Simulation summary

Calculations on Th2FeP2 [P63/mmc] with r2SCAN+rVV10 yield a volume of 21.0 Å³ per atom. Calculations on Li3Mn5N8 [R-3m, #166] with DFT-r2SCAN yield a volume of 8.5 Å³ per atom. Calculations on Pb2W5O15 [P4/mbm] with DFT-r2SCAN yield a volume of 13.2 Å³ per atom. Calculations on Li2MgO2 [P-3m1] with DFT-r2SCAN yield a volume of 8.4 Å³ per atom. Experiment gives Li4GeO4 (Cmcm) a volume of 9.60 Å³/atom (diffraction). With r2SCAN+rVV10, we obtain for lithium orthogermanate [Cmcm, #63] a volume of 9.4 Å³ per atom. When PdSbTe (P213) is measured, the volume is 23.27 Å³/atom (diffraction). With DFT-r2SCAN, we obtain for testibiopalladite (PdSbTe) a volume of 24.1 Å³ per atom. Calculations on LaCuBr4 [I41/amd] (no spin) with r2SCAN+rVV10 yield a volume of 31.5 Å³ per atom. Calculations on Pb6Te5I2 [C2/m, #12] with r2SCAN+rVV10 yield a volume of 36.6 Å³ per atom. Calculations on Ca2ThBr6 [P3m1, #156] with r2SCAN+rVV10 yield a volume of 31.4 Å³ per atom. Calculations on C5H2N3Cl [P1, #1] with r2SCAN+D4 yield a volume of 12.9 Å³ per atom. Calculations on TiVBr6 [P4_2/m, #84] with r2SCAN+U+rVV10 yield a volume of 29.2 Å³ per atom. Calculations on K3Fe2F7 [I4/mmm, #139] with r2SCAN+U yield a volume of 15.2 Å³ per atom. Calculations on Cs4Ag2F11 [P4mm, #99] with DFT-r2SCAN yield a volume of 21.6 Å³ per atom. In the lab, LiTi2O4 (Fd-3m) shows a volume of 10.55 Å³/atom (diffraction). With r2SCAN+U, we obtain for spinel LiTi2O4 [Fd-3m] a volume of 10.7 Å³ per atom. Calculations on NbVW2 [Fm-3m, #225] with DFT-r2SCAN yield a volume of 15.6 Å³ per atom. With DFT-PBE, we obtain for TiNbCo [Fmmm, #69] a volume of 15.2 Å³ per atom. With rev-vdW-DF2, we obtain for (SO2)(Cl2) [P2/c, #13] a volume of 22.0 Å³ per atom. Calculations on K2Mn3S4 [P2/c, #13] with DFT-PBE yield a volume of 22.9 Å³ per atom. With DFT-r2SCAN, we obtain for Nb6O13 [C2/m, #12] (no spin) a volume of 13.7 Å³ per atom. Calculations on Li2CaTe2 [P-3m1, #164] with DFT-r2SCAN yield a volume of 26.8 Å³ per atom. Experimentally, CoO(OH) (P63/mmc) has a volume of 7.77 Å³/atom (diffraction). Calculations on cobalt(III) oxyhydroxide [R3m, #160] with DFT-r2SCAN yield a volume of 7.7 Å³ per atom. As measured, UVN2 (Pnma) has a volume of 11.57 Å³/atom (diffraction). With DFT-r2SCAN, we obtain for UVN2 [Pnma, #62] a volume of 11.5 Å³ per atom. With r2SCAN+U, we obtain for La2MgVO6 [P21/c] a volume of 12.0 Å³ per atom. In the lab, Te2I (Pnma) shows a volume of 35.98 Å³/atom (diffraction). Calculations on ditellurium iodide [P4/mmm, #123] with r2SCAN+rVV10 yield a volume of 33.5 Å³ per atom. With r2SCAN+rVV10, we obtain for Hg4OF2 [Fdd2, #43] a volume of 19.4 Å³ per atom. Calculations on Cs2YGaBr6 [Fm-3m, #225] with r2SCAN+rVV10 yield a volume of 37.5 Å³ per atom. Calculations on K2MnP [P4/nmm, #129] with DFT-r2SCAN yield a volume of 38.4 Å³ per atom. Measurements on KFeF4 (Pmn21) find a volume of 15.11 Å³/atom (diffraction). Calculations on potassium tetrafluoroferrate(III) [Cmc2_1, #36] with r2SCAN+rVV10 yield a volume of 14.4 Å³ per atom. With r2SCAN+U+rVV10, we obtain for CoVCl6 [R-3, #148] a volume of 20.7 Å³ per atom. Calculations on LaOsN3 [R-3c] with DFT-r2SCAN yield a volume of 12.1 Å³ per atom. Measurements on Mn2O3 (Ia-3) find a volume of 10.45 Å³/atom (diffraction). Calculations on dimanganese trioxide [Pca2_1, #29] with r2SCAN+U yield a volume of 9.9 Å³ per atom. With DFT-r2SCAN, we obtain for Li5CuO3 [Cmme, #67] a volume of 8.7 Å³ per atom.